First-principles data

At the r²SCAN level, Ta2IrCo3Ni2 (space group Cmmm) shows a density of states within about 0.2 eV of the Fermi level of 0.287 states/eV per atom, a spin polarisation near the Fermi level of -78.65 %, a shear modulus (Hill average) of 140.2 GPa, a Young's modulus (Hill average) of 356.3 GPa, a largest spin moment on one atom of 0.849 μB and a Poisson's ratio (Hill average) of 0.271.
Experiment gives C3H9Br2IS (C2/c) at ambient pressure a volume of 15.46 Å³/atom (293 K, diffraction). At the HSE level, C3H9Br2IS (space group C2/c) (at 2 GPa) shows a volume of 13.7 Å³ per atom.